Computed values

hexagonal BN in P-6m2, #187, -1% uniaxial strain along [11-20] | GW (G0W0@PBE) | calculated bandgap 5.79 eV [measured: unstrained BN (P-6m2): optical gap = 6.04 eV (deep-UV cryogenic micro-photoluminescence of the exciton)]